According to HSE06 hybrid DFT, In2GaAl2N5 (I-4m2, No. 119) has a calculated widest gap near the Fermi level of 2.068 eV and a calculated gap between filled and empty levels of 2.068 eV. According to PBE0, CuMn2InSe4 (I-42m, No. 121) has a calculated widest gap near the Fermi level of 2.638 eV, a calculated gap between filled and empty levels of 2.638 eV and a largest spin moment on one atom of 4.388 μB. According to HISS, MgAg2GeTe4 (I-42m, No. 121) (remark: doubtful) has a calculated widest gap near the Fermi level of 1.076 eV. At the TM level, Ga_In× (site 4 of 4) in In4GaAl3N8 (Pm, No. 6) (32-atom cell) shows a calculated widest gap near the Fermi level of 1.053 eV and a calculated gap between filled and empty levels of 1.053 eV. Experiment gives Zn0.75Mg0.25S (alloy, P63mc) a band gap of 3.95 eV (film, 300 K, optical transmission). According to HSE06 hybrid DFT, Se substituting for S in MgZn3S4 (I-42m) (1 in 16) (remark: doubtful) has a calculated widest gap near the Fermi level of 3.540 eV. According to LAK, Sr_i× in SrRhO6At (P312, No. 149) (27-atom cell) has a calculated widest gap near the Fermi level of 1.449 eV and a calculated gap between filled and empty levels of 0.000 eV. According to GW (G₀W₀@r2SCAN), MgPb4S5 (Immm) has a calculated widest gap near the Fermi level of 0.934 eV and a calculated gap between filled and empty levels of 0.934 eV. According to DD-RSH-CAM, V_Ag× in RbAg3Te2 (P-3m1, No. 164) (36-atom cell) has a calculated widest gap near the Fermi level of 1.998 eV, a calculated gap between filled and empty levels of 1.998 eV, a net spin moment of the cell of 1 μB and a largest spin moment on one atom of 0.283 μB. At the HSE06 hybrid DFT level, a neutral I vacancy (1-fold site) in K2MnI5 (I4mm) (32-atom cell) shows a calculated widest gap near the Fermi level of 1.848 eV, a net spin moment of the cell of 17 μB and a largest spin moment on one atom of 4.371 μB. According to B3LYP, LiMnSb (P4/nmm) has a calculated widest gap near the Fermi level of 1.768 eV, a calculated gap between filled and empty levels of 1.768 eV and a largest spin moment on one atom of 4.399 μB. According to DD-r2SCANH, B_Al in In3Ga3Al2N8 (C222, No. 21) (1 in 4) has a calculated widest gap near the Fermi level of 2.524 eV and a calculated gap between filled and empty levels of 2.524 eV. In the lab, Cu2ZnGeS4 (I-42m) shows a band gap of 2.25 eV (stannite, 300 K, direct). According to DD-RSH-CAM, stannite Cu2ZnGeS4 (I-42m) has a calculated widest gap near the Fermi level of 2.107 eV and a calculated gap between filled and empty levels of 2.107 eV. According to r2SCAN meta-GGA, Si_Ge in double perovskite MgLa2GeO6 (1 in 4) has a calculated widest gap near the Fermi level of 4.783 eV and a calculated gap between filled and empty levels of 4.783 eV. According to r2SCAN+D3(BJ)-ATM, Al_Sc (site 2 of 2) in ScInN2 (P3m1, No. 156) (1 in 8) has a calculated widest gap near the Fermi level of 1.498 eV and a calculated gap between filled and empty levels of 1.498 eV. According to HSE06 hybrid DFT, Sn_Y in YAlO3 (Pnma, No. 62) (1 in 8) has a calculated widest gap near the Fermi level of 3.088 eV, a calculated gap between filled and empty levels of 1.205 eV, a net spin moment of the cell of 1 μB and a largest spin moment on one atom of 0.248 μB. According to HSE06 hybrid DFT, In2AlN3 (R3, No. 146) has a calculated widest gap near the Fermi level of 1.742 eV and a calculated gap between filled and empty levels of 1.742 eV.